Simulation summary

O3SrZr (space group #167) | DFT-r2SCAN | computed E_gap: 4.25 eV
AlGaSSe (space group #186), start: r²SCAN | GW (G0W0 from r2SCAN) | computed E_gap: 2.71 eV
Mg2O4Ti (space group #91) | DD-r2SCANH | computed E_gap: 6.45 eV
AlGa3O6 (space group #13) | DFT-HSE06 | computed E_gap: 4.61 eV; vs experiment: Al0.5Ga1.5O3 (alloy, monoclinic beta, C2/m): band gap = 5.15 eV (film, XPS energy loss onset)
Cs2CuO4Sb (space group #11) | DFT-HSE06 | computed E_gap: 3.02 eV
La3Nb3O11 (space group #48) | DFT-r2SCAN | computed E_gap: 0.29 eV
Hf5LaN24Sc18 (space group #139) | DFT-PBEsol | computed E_gap: 0.00 eV
CsPb2BiSe2S2 (space group R-3m) | HSE06 with spin-orbit coupling | computed E_gap: 0.81 eV